Compound  Symmetry  System  Functional  Remark  Result  experiment
Sn₂STe  P4/mmm  at a pressure of 1 GPa  RPBE  -  volume 29.6 Å³/atom  -
low cristobalite (SiO₂)  -  -  PBEsol  doubtful: it includes the strain energy of another functional's geometry  energy relative to the I-42d structure 2.58 meV/atom  -
Li₂GeMoO₆  R3̄  at a pressure of 2 GPa  r²SCAN  -  change in volume -1.105 %  -
InGa3Al2P2As4  P1  +1% uniaxial strain along [100]  HSE06@PBE  -  theoretical band gap 1.77 eV  -
CsTlF₃  Fm3̄m  -1% (001) biaxial strain  LDA  -  density 6.556 g/cm³; mean distance to the nearest neighbour 2.407 Å; shortest distance from Cs to its first shell of neighbours 3.269 Å; longest distance from Cs to its first shell of neighbours 3.293 Å; strain normal to the (001) plane 0.520 %  -
Zr₄GeP₇  Pm  -  r²SCAN  -  density of states within about 0.4 eV of the Fermi level 0.171 states/eV per atom  -
L10 FePt  P4/mmm  -  PBE  -  net magnetic moment 1.60 μB/atom  net moment 1.7 μB/atom
AlGaN₂  Cm  -  MACE-MPA-0 (machine-learned potential)  -  formation energy -1.00 eV/atom  -
Fe₂RuGa  Fm3̄m  -  r²SCAN  -  density of states within about 0.2 eV of the Fermi level 0.915 states/eV per atom; mean Fermi velocity 3.188 10⁵ m/s; spin polarisation near the Fermi level -56.60 %; largest spin moment on one atom 2.749 μB  -
MgCdSn₂O₆  R3  +1% (0001) biaxial strain  HSE06@PBE  -  theoretical smallest direct gap 3.331 eV  -
HfMo₂N₃  P6̄m2  +3% (101̄0) biaxial strain  PBE  -  density of states within about 0.4 eV of the Fermi level 0.445 states/eV per atom; energy relative to the unstrained cell 38.34 meV/atom; mean in-plane stress, positive in tension 18.38 GPa  -
Be2TeS  P-4m2  -  PBE  -  hole mass (harmonic mean over directions) 0.335 m_e; shear modulus (Hill average) 50.01 GPa; Young's modulus (Hill average) 121.3 GPa; elastic constant C11 146.8 GPa; elastic constant C12 20.11 GPa  -